1. Cu3Au-type Ni₃Pt: PBE volume 12.2 Å³/atom
2. Ag1 O2 Sc1 (space group No. 194): r2SCAN lowest optical phonon at the zone centre (negative if imaginary) 39.63 cm⁻¹, mean electronic relative permittivity 5.378, long-wavelength refractive index (mean over directions) 2.319, birefringence (extraordinary less ordinary index) -0.091
3. half-Heusler TiCoSb (space group F-43m), at 6 GPa: r2SCAN hole mass (harmonic mean over directions) 0.709 m_e; vs measured: TiCoSb (half-Heusler C1b, F-43m) at ambient pressure: hole mass 1.9 m_e (single crystal, heavy holes, ARPES)
4. Ge1 Si1 W2 (space group No. 187): PET-MAD-S 1.6 (machine-learned potential) volume 15.4 Å³/atom
5. Co3 Ga1 Nb2 (space group No. 194): rev-vdW-DF2 density of states within about 0.4 eV of the Fermi level 1.268 states/eV per atom
6. Hf1 Li2 O6 W1 (space group No. 146): vdW-DF-cx (remark: doubtful) mean electron mass 1.29 m_e
7. ZrCd3 (space group I4/mmm): PBE+SOC density of states within about 0.2 eV of the Fermi level 0.480 states/eV per atom
8. Fe4 P10 Sb1 (space group No. 160): PBE lattice constant a 6.947 Å, lattice constant c 18.06 Å
9. Sn2GeSiO8 (space group Cmmm): PBEsol mean electron mass 0.20 m_e
10. delafossite copper tantalum nitride (space group No. 166), biaxial ε∥ = -0.8%, (101̄0) plane: r2SCAN hole mass (harmonic mean over directions) 0.342 m_e, energy relative to the unstrained cell 2.814 meV/atom, mean in-plane stress, positive in tension -4.224 GPa
11. Li2TaNbO6 (space group P4mm): PBE (remark: without LO-TO splitting) top optical phonon 925 cm-1
12. LuLaRu6Si4 (space group P6/mmm), -1% biaxial strain in the (0001) plane: PET-OMAD-S (machine-learned potential) volume 15.8 Å³/atom
13. Ge1 N4 Si2 (space group No. 11), uniaxial [010] strain of -0.8%: GFN1-xTB (tight binding) calculated smallest direct gap 3.868 eV
14. In2 N5 Sc3 (space group No. 166): PET-OMat-S (machine-learned potential) volume 12.1 Å³/atom
15. Cs2MnFeS4 (space group Imm2): PET-OMat-S (machine-learned potential) (remark: not the ground state) lowest optical phonon at the zone centre (negative if imaginary) 26.83 cm⁻¹
16. NaCl-type silver chloride: PBE+D3(BJ) mean electron mass 0.27 m_e; vs measured: electron mass 0.41 m_e (polaron)
17. HfZrCl8 (space group P2), +3% biaxial strain in the (001) plane: PBE+D3(BJ) longest distance from Cl to its first shell of neighbours 2.683 Å, strain normal to the (001) plane -1.045 %
18. potassium disilicate (space group No. 88), (110)-plane biaxial strain: +2%, cell clamped out of plane: PBEsol calculated smallest direct gap 4.338 eV
19. CsCl-type ZrRh: PBEsol density of states within about 0.2 eV of the Fermi level 0.909 states/eV per atom, mean Fermi velocity 5.576 10⁵ m/s
20. pyrochlore lutetium titanate: MACE-MPA-0 (machine-learned potential) energy of formation -3.51 eV/atom
21. Hf1 N4 Ti2 Zr1 (space group No. 65), biaxial ε∥ = +4.5%, (001) plane: PW91 density of states within about 0.2 eV of the Fermi level 0.485 states/eV per atom, energy relative to the unstrained cell 65.85 meV/atom, mean in-plane stress, positive in tension 20.24 GPa
22. zinc-blende GaBi (space group F-43m): LDA density of states within about 0.2 eV of the Fermi level 0.142 states/eV per atom
23. Cu2 Ge1 Pb1 Se4 (space group No. 82): PBEsol energy of formation -0.18 eV/atom
24. sodium tetrahydroxyborate (space group No. 14), at a pressure of 2 GPa: PET-OMAD-S+D3(BJ) (machine-learned potential) volume 7.8 Å³/atom; vs measured: NaH4BO4 (P21/c) at ambient pressure: volume 8.88 Å³/atom (diffraction)